Computed values

[LAK] TaAl5 [P6322]: energy of formation = -0.19 eV/atom
[LDA] KScBr4 [Cmmm], [001]–[100] shear strain: +1.5%: theoretical smallest direct gap = 2.256 eV
[r2SCAN] AlSb [F-43m] (remark: without LO-TO splitting): top optical phonon = 316 cm-1; vs expt.: highest zone-centre phonon 319 cm⁻¹ (infrared reststrahlen reflectivity)
[WC] Cu2In2Se3S [C2]: volume = 23.8 Å³/atom
[LAK] FePtPd6 [P4/mmm]: density of states within about 0.2 eV of the Fermi level = 0.814 states/eV per atom, spin polarisation near the Fermi level = -60.82 %, largest spin moment on one atom = 3.536 μB
[HSEsol] cubic strontium titanate [Pm-3m], (110) biaxial strain, ε = -1.2%: theoretical smallest direct gap = 3.447 eV; vs expt.: unstrained SrTiO3 (cubic perovskite, Pm-3m): smallest direct gap 3.75 eV (Γ-Γ)
[PBEsol] ordered Sn0.25Ge0.625Si0.125 [P3m1], (0001) biaxial strain, ε = -0.8%: mean in-plane stress, positive in tension = -1.226 GPa
[PET-OMAD-S (machine-learned potential)] A15 Nb3Ga, uniaxial strain ∥ [001]: +3%: energy relative to the unstrained cell = 7.472 meV/atom, uniaxial stress, positive in tension = 4.572 GPa